Simulation summary

LiNb₂O₆Rb (R3) | MACE-MPA-0+D3(BJ) (machine-learned potential) | isotropic shear modulus μ (Hill approximation): 20.86 GPa | Young's modulus E in the Hill approximation: 52.79 GPa | elastic stiffness constant C11: 149.6 GPa | elastic stiffness constant C12: 66.84 GPa | elastic stiffness constant C13: 16.31 GPa | elastic stiffness constant C33: 17.75 GPa
BiCK₂O₇P (P2₁/m) | PBEsol | unit-cell parameter a: 5.855 angstrom | b: 7.112 angstrom | unit-cell parameter c: 9.803 angstrom | theoretical density: 3.598 g/cm^3 | mean NN distance: 1.700 angstrom | β (conventional cell): 91.12 deg
As₈CrNi (P3̄1c) | PBE | volume per atom: 18.3 Å³/atom
In2Ga2As3Sb (R3m) | SevenNet-l3i5 (machine-learned potential) (remark: without LO-TO splitting) | highest-frequency Γ mode without LO–TO splitting: 222 cm^-1
CdSSeSn (R3m), on the lattice of SnGeSSe | MACE-MPA-0 (machine-learned potential) | softest optical mode frequency at q = 0 (negative if unstable): 49.67 cm^-1
Ge₂Th₃ (P4/mbm) | PET-OMat-S (machine-learned potential) | volume per atom: 26.7 Å³/atom; vs experimental value: volume = 26.51 Å³/atom (diffraction)
HgSe₄Zn₃ (P3m1) | PET-OMAD-S (machine-learned potential) | volume per atom: 23.9 Å³/atom
Hg₂Mg₂Se₃Te (P3m1) | PET-MAD-S 1.6 (machine-learned potential) | enthalpy of formation: -0.77 eV/atom